In experiments on PtS2 (P-3m1), the volume is 18.26 Å³/atom (diffraction).
Q: What does r²SCAN+rVV10 give for PtS2 [P63mc]?
A: The volume per atom is 19 A^3/atom.